First-principles data

hcp cobalt metal (P6_3/mmc), uniaxial strain ε = +2% along [1-100]; mBEEF; volume 10.5 Å³/atom [experiment: unstrained Co (P63/mmc): volume = 11.07 Å³/atom (diffraction)]
TaNiCuSi2 (I-4m2); HISS; volume 12.8 Å³/atom
monoclinic gallium sesquioxide; r2SCAN meta-GGA; volume 10.6 Å³/atom [experiment: volume = 10.44 Å³/atom (273 K, diffraction)]
ordered Ta0.5Nb0.5P (Pmm2); PET-MAD-S 1.6 (machine-learned potential); volume 15.8 Å³/atom